DFT results

Within PW91, ordered SnIn0.5Al1.5O4 [Cm] is found to have a hole mass (harmonic mean over directions) of 1.044 m_e.
Within r²SCAN, a 2D sheet of BiSbSeTe2 (uniaxial ΔL/L0 = +3% along the in-plane direction orthogonal to a shortest lattice vector) is found to have a transverse strain in the plane of -0.607 %.
Within PBE, rocksalt aluminum antimonide is found to have a volume of 23.9 Å³ per atom. Experiment gives AlSb (F-43m) a volume of 28.86 Å³/atom (diffraction).
Within r2SCAN+rVV10, ZrSnO4 (zirconium tin oxide) [Cmmm] is found to have a lowest optical phonon at the zone centre (negative if imaginary) of 116.6 cm⁻¹.
Within PBEsol0, Sr2ScNbO6 (strontium scandium niobium oxide) [I4/mmm] is found to have a calculated band gap of 4.91 eV.
Within PBE+D3(BJ), ordered MoS0.25Se1.75 [P3m1] (-1.5% equibiaxial strain in (0001), other strain components zero) is found to have an electron effective mass of 0.51 electron masses.
Within PET-OMAD-S (machine-learned potential), SnSi2Ge3 [P3m1] (+1% biaxial strain in the (0001) plane) is found to have a volume of 23.8 Å³ per atom.
Within PBEsol, ZnGaAlO4 (zinc gallium aluminum oxide) [Imma] (+1% equibiaxial strain in (001), other strain components zero) is found to have a calculated smallest direct gap of 3.061 eV.
NaNbSe2 (sodium niobium selenide) [P63/mmc] was studied in optB88-vdW, where its elastic constant C33 equals 111.1 GPa and its elastic constant C44 equals 41.80 GPa.
Within MS2, PtZn3Se3Te [P4/mmm] (remark: doubtful: it includes the strain energy of another functional's geometry) is found to have a formation energy of -0.25 eV per atom.
Within PBE, antiperovskite Fe3RhN [Pm-3m] is found to have a largest spin moment on one atom of 2.510 μB.
Pb3HfNb2O9 (lead hafnium niobium oxide) [Cmmm] ([010] axis strained uniaxially by +1%) was studied in SevenNet-0 (machine-learned potential), where its volume equals 14.1 Å³ per atom.
Within PBEsol, the Co-Ti compound CoTi [Pm-3m] (remark: not the ground state) is found to have a bulk modulus of 177 GPa. When it is measured, the bulk modulus is 154 GPa.
Within LDA, GeBiSb3Te7 [P3m1] (-0.75% biaxial strain in the (0001) plane) is found to have a calculated smallest direct gap of 0.323 eV.
Within AM05, the Mn-Co-Ni compound MnCoNi6 [Pmm2] (remark: doubtful: it includes the strain energy of another functional's geometry) is found to have a formation energy of 0.00 eV per atom.
Within PBEsol, MgBeSe2 (magnesium beryllium selenide) [P63mc] is found to have a hole mass (harmonic mean over directions) of 0.524 m_e.
Within PBEsol, Pt6GeSi2 [P31m] (at 4 GPa) is found to have a density of states within about 0.2 eV of the Fermi level of 0.178 states/eV per atom.
Within WC, ordered Ga0.5Al0.5N [P3m1] (at 2.5 GPa) is found to have a calculated band gap of 2.91 eV.
Within AM05, MgTe [F-43m] (remark: without LO-TO splitting) is found to have a highest zone-center phonon of 234 cm⁻¹. Experimentally, MgTe (phase not stated) has a zone-centre TO phonon of 235 cm⁻¹ (300 K, Raman spectroscopy).
Within PBE, cubic cesium calcium chloride (+3% equibiaxial strain in (110), other strain components zero) (remark: without LO-TO splitting) is found to have a highest zone-center phonon of 207 cm⁻¹.
Within PBEsol, Ag4FCl3 [P4/mmm] ((110) biaxial strain, ε = +0.5%) is found to have a strain normal to the (110) plane of -0.594 %.
bridgmanite (magnesium metasilicate) [Pnma] was studied in mBJ, where its calculated smallest direct gap equals 7.782 eV. Measurements on MgSiO3 (enstatite, Pbca) find a band gap of 8.8 eV (300 K, normal-incidence specular reflectance).
Within PBE, ordered Sr0.5Ba0.5RuO3 [Fm-3m] (at 4 GPa) is found to have a volume of 12.5 Å³ per atom.
Within optB88-vdW, Sr2HfSnO6 (strontium hafnium tin oxide) [Fm-3m] (at 4 GPa) is found to have a calculated band gap of 4.10 eV.
GeSi3O8 [C2/m] was studied in PBE+D3(BJ), where its electron effective mass equals 0.45 electron masses.
GaAl2N3 (gallium aluminum nitride) [P3m1] ([0001] axis strained uniaxially by +1%) was studied in PBEsol (remark: without LO-TO splitting), where its highest zone-center phonon equals 762 cm⁻¹.
HfGeSi4N8 [I-4] ((001) biaxial strain, ε = -3%) was studied in GFN1-xTB (tight binding), where its volume equals 11.1 Å³ per atom.
Within r²SCAN, HfMoN2 (hafnium molybdenum nitride) [P-3m1] ((11-20) biaxial strain, ε = -1.6%) is found to have a lattice constant a of 2.933 Å, a lattice constant c of 5.660 Å, a density of 11.75 g/cm³, a mean distance to the nearest neighbour of 2.209 Å, a shortest distance from Hf to its first shell of neighbours of 2.219 Å and a longest distance from Hf to its first shell of neighbours of 2.224 Å.
Within PBE, the Sn-Ga compound SnGa7 [R3] is found to have a lowest optical phonon at the zone centre (negative if imaginary) of 30.87 cm⁻¹.
Within r²SCAN, TaPbSe2 [P-6m2] (-1% uniaxial strain along [11-20]) is found to have a lowest optical phonon at the zone centre (negative if imaginary) of 21.83 cm⁻¹.
Ba3Cr4O9 [R-3] was studied in PBE+U, where its volume equals 13.3 Å³ per atom.
LaSiGeTaO8 [I-4m2] ((100) biaxial strain, ε = +1.5%) was studied in PBEsol, where its mean in-plane stress, positive in tension equals 6.302 GPa.